Calculated properties

| formula | space group | case | experiment | functional | remark | result |
|---|---|---|---|---|---|---|
| Na2O | Fm-3m | - | - | B3LYP | - | calculated band gap 3.86 eV |
| AlB2-type magnesium diboride | #191 | - | a = 3.085, c = 3.521 Å (polycrystal, 298 K, sintered 660 C 48 h, XRD Rietveld refinement) | LDA | - | lattice constant a 3.035 Å; lattice constant c 3.455 Å |
| β-PbO2 | P42/mnm | - | cohesive energy 970.7 kJ/mol (standard enthalpy of atomisation at 298 K) | r2SCAN+rVV10 | - | cohesive energy 3.96 eV per atom |
| defect chalcopyrite zinc selenogallate | - | - | a = 5.496, c = 10.99 Å (thiogallate) | HSE06 | - | lattice constant c 10.961 Å |
| MgAgAs-type hafnium nickel stannide | - | - | a = 6.084 Å (diffraction) | AM05 | - | lattice constant a 6.033 Å |
| orthorhombic samarium bismuth tungsten oxide (SmBiW2O9) | #62 | - | - | BEEF-vdW | - | energy of formation -2.34 eV/atom |
| BaIn2O4 | P21/c | - | - | optB88-vdW | - | energy of formation -2.11 eV/atom |
| Ba2GaSe4 | P21/c | - | a = 13.239, b = 6.431, c = 20.643 Å (single crystal, single-crystal X-ray diffraction, on the paper's own axes) | LAK | - | lattice constant a 13.446 Å; lattice constant b 6.549 Å; lattice constant c 21.311 Å; cell angle β 104.78 degrees |
| jacobsite (manganous ferrite) | - | - | bulk modulus 185 GPa (spinel) | PBE+D3 | D3 may have made this false | bulk modulus 158 GPa |
| monoclinic Ba2RbP5O15 | #7 | r²SCAN-relaxed geometry | - | an optimally tuned hybrid with spin-orbit coupling | - | calculated least direct gap 9.35 eV |
| YCd4O(BO3)3 | Cm | - | - | HSE06 | - | energy of formation -2.11 eV/atom |
| La5Ge3 | P63/mcm | - | - | optB86b-vdW | - | spin moment of La 0.00 μB |